Calculated properties

With GGA-PBEsol, we obtain for the scandium tantalum carbide ScTaC2 in R-3m a lattice constant a of 3.173 Å and a c lattice constant of 15.78 Å.

With GGA-PBEsol, we obtain for Br substituting for S (site 2 of 2) in Cd4S3Se in R-3m (1 in 12) a lattice constant a of 3.882 Å, a c lattice constant of 37.95 Å, a mean dopant-site bond length (CN = 6) of 2.885 Å and a change in cell volume per atom of 1.678 %.

With GGA-PBEsol, we obtain for Al6C3SeS2 in P31m a lattice constant a of 5.987 Å, a c lattice constant of 6.115 Å, a D_calc of 2.983 g/cm^3, an average nearest-neighbour interatomic distance of 2.049 Å and a shortest interatomic distance of 1.914 Å.

With GGA-PBEsol, we obtain for K substituting for Ba (7-fold site) in Ba3AlAs3 in Cmce (1 in 12) a lattice constant a of 19.73 Å, a b lattice parameter of 6.805 Å, a c lattice constant of 13.19 Å, a mean dopant-site bond length (CN = 7) of 3.445 Å and a change in cell volume per atom of -0.232 %.

Calculations on ordered Zr0.5Ti0.5Ge in R-3m with GGA-PBE yield a lattice constant a of 3.817 Å, a c lattice constant of 18.10 Å, a D_calc of 6.202 g/cm^3, an average nearest-neighbour interatomic distance of 2.642 Å and a shortest interatomic distance of 2.611 Å.

As measured, ZnSe (F-43m) has a = 5.667 Å (cubic). Calculations on zincblende ZnSe in F-43m with GGA-PBEsol yield a lattice constant a of 5.639 Å.

Calculations on ordered In0.5Ga0.5AlO3 in Cm with GGA-PBE yield a lattice constant a of 11.46 Å, a b lattice parameter of 3.158 Å and a c lattice constant of 6.808 Å.

Calculations on Cs2AgYCl6 in I4/mmm with GGA-PBEsol yield a lattice constant a of 7.472 Å and a c lattice constant of 10.57 Å.

Calculations on MoSi7C8 in R3m with r²SCAN yield a lattice constant a of 3.087 Å and a c lattice constant of 61.93 Å.

With GGA-PBEsol, we obtain for TiTaSi4 in Amm2 a lattice constant a of 3.572 Å, a b lattice parameter of 3.527 Å, a c lattice constant of 13.55 Å, a D_calc of 6.634 g/cm^3, an average nearest-neighbour interatomic distance of 2.502 Å and a shortest interatomic distance of 2.409 Å.

Calculations on SnGe4Si in P3m1 with GGA-PBEsol yield a lattice constant a of 4.092 Å and a c lattice constant of 10.03 Å.

Measurements on PbSe (Fm-3m) find a = 6.15 Å (NaCl type) and a density of 8.15 g/cm³ (cubic). Calculations on rocksalt PbSe with GGA-PBE yield a lattice constant a of 6.218 Å, a D_calc of 7.908 g/cm^3, an average nearest-neighbour interatomic distance of 3.109 Å and a mean separation ⟨d⟩ between selenium and its 6 closest neighbors of 3.109 Å.

In experiments on NiPS3 (C2/m), a = 5.812 Å (on the paper's own axes). Calculations on NiPS3 in C2/m with PBE+D3(BJ) (remark: not the ground state) yield a lattice constant a of 5.770 Å, a b lattice parameter of 9.985 Å, a c lattice constant of 6.462 Å, a D_calc of 3.476 g/cm^3, an average nearest-neighbour interatomic distance of 2.125 Å and a β angle of the conventional unit cell of 107.5 °.

Calculations on ordered In0.5Ga1.5O3 in Cm with GGA-PBE yield a lattice constant a of 12.80 Å, a b lattice parameter of 3.177 Å, a c lattice constant of 6.010 Å and a β angle of the conventional unit cell of 102.9 °.

Calculations on a Bi dopant on a Ru site in zirconium ruthenium oxide ZrRuO4 in Cmmm (1 in 4) with GGA-PBE yield a lattice constant a of 6.818 Å, a b lattice parameter of 6.826 Å, a c lattice constant of 3.252 Å, a mean dopant-site bond length (CN = 6) of 2.241 Å and a change in cell volume per atom of 5.045 %.

Calculations on a Ge dopant on a Si site (5-fold site) in cerium iridium silicide CeIr2Si2 in Cmme (1 in 12) with DFT-LDA yield a lattice constant a of 5.797 Å, a b lattice parameter of 5.808 Å, a c lattice constant of 9.793 Å, a mean dopant-site bond length (CN = 5) of 2.465 Å and a change in cell volume per atom of 0.557 %.

Experimentally, AgGaTe2 (I-42d) has a = 6.301, c = 11.96 Å (chalcopyrite, 298 K) and a density of 6.05 g/cm³ (chalcopyrite, X-ray). Calculations on chalcopyrite AgGaTe2 with GGA-PBEsol yield a lattice constant a of 6.284 Å, a c lattice constant of 12.13 Å, a D_calc of 6.002 g/cm^3, an average nearest-neighbour interatomic distance of 2.665 Å and a shortest interatomic distance of 2.638 Å.

Calculations on ordered W0.5Mo0.5SiC2 in P3m1 with r²SCAN yield a lattice constant a of 3.097 Å and a c lattice constant of 11.06 Å.

Calculations on a Sb dopant on a Si site in FeSi-type CoSi (1 in 16) with GGA-PBE yield a lattice constant a of 4.483 Å, a mean dopant-site bond length (CN = 13) of 2.649 Å and a change in cell volume per atom of 2.838 %.

With GGA-PBE, we obtain for a Cd dopant on a Mg site in intermetallic MgIn in Cmmm (under -2% of biaxial strain in the (110) plane ({100} on the underlying cubic axes), 1 in 16) a lattice constant a of 4.516 Å, a b lattice parameter of 4.734 Å, a c lattice constant of 4.343 Å, a mean dopant-site bond length (CN = 12) of 3.214 Å and a change in cell volume per atom of 0.205 %.

Calculations on Sr substituting for K in KMgP in P4/nmm (1 in 8) with GGA-PBEsol yield a lattice constant a of 4.414 Å, a c lattice constant of 7.504 Å, a mean dopant-site bond length (CN = 13) of 3.505 Å and a change in cell volume per atom of -0.284 %.

Calculations on Ga3N2As in P3m1 with r²SCAN yield a lattice constant a of 3.435 Å and a c lattice constant of 8.672 Å.

Calculations on the magnesium gold titanium germanide MgAu2TiGe2 in R3m with GGA-PBEsol yield a lattice constant a of 4.286 Å and a c lattice constant of 21.25 Å.

Calculations on Zr substituting for Sc (site 2 of 2) in YScAlN3 in P1 (1 in 4) with r²SCAN yield a lattice constant a of 3.178 Å, a b lattice parameter of 5.533 Å, a c lattice constant of 8.425 Å, a mean dopant-site bond length (CN = 6) of 2.259 Å and a change in cell volume per atom of 0.299 %.

Calculations on an Au dopant on a Ni site in intermetallic NiAgCu2Al2 in P4mm (1 in 4) with GGA-PBE yield a lattice constant a of 3.087 Å, a c lattice constant of 8.721 Å, a mean dopant-site bond length (CN = 10) of 2.668 Å and a change in cell volume per atom of 2.483 %.

Calculations on CdZnTe2 in P3m1 with GGA-PBEsol yield a lattice constant a of 4.423 Å and a c lattice constant of 7.320 Å.

Calculations on the ruthenium iridium oxide RuIr3O8 in C2/m with r²SCAN yield a lattice constant a of 9.000 Å, a b lattice parameter of 6.324 Å, a c lattice constant of 4.501 Å and a β angle of the conventional unit cell of 90.05 °.

With GGA-PBE, we obtain for a Ga dopant on a Cd site in ordered Cd0.5Zn0.5Al2O4 in F-43m (1 in 4) a lattice constant a of 8.315 Å, a mean dopant-site bond length (CN = 4) of 1.892 Å and a change in cell volume per atom of -0.777 %.

Experiment gives ZrOS (P213) a = 5.7 Å (cubic). Calculations on cubic ZrOS with GGA-PBEsol yield a lattice constant a of 5.677 Å.

Calculations on an As dopant on a S site (site 1 of 4) in Cd3Zn3S4Se2 in P3m1 (1 in 12) with GGA-PBE yield a lattice constant a of 4.079 Å, a c lattice constant of 20.30 Å, a mean dopant-site bond length (CN = 4) of 2.544 Å and a change in cell volume per atom of 0.670 %.

Calculations on V substituting for Ti in dolomite-type BaB2TiO6 in R-3 (1 in 4) with GGA-PBEsol yield a lattice constant a of 5.038 Å, a c lattice constant of 16.26 Å, a mean dopant-site bond length (CN = 6) of 1.919 Å and a change in cell volume per atom of -0.568 %.

Calculations on a Zn dopant on a Ni site in cobalt nickel silicide CoNiSi2 in Pmn2_1 (25% Zn) with GGA-PBEsol yield a lattice constant a of 3.325 Å, a b lattice parameter of 5.106 Å, a c lattice constant of 5.612 Å, a mean dopant-site bond length (CN = 10) of 2.518 Å and a change in cell volume per atom of 2.758 %.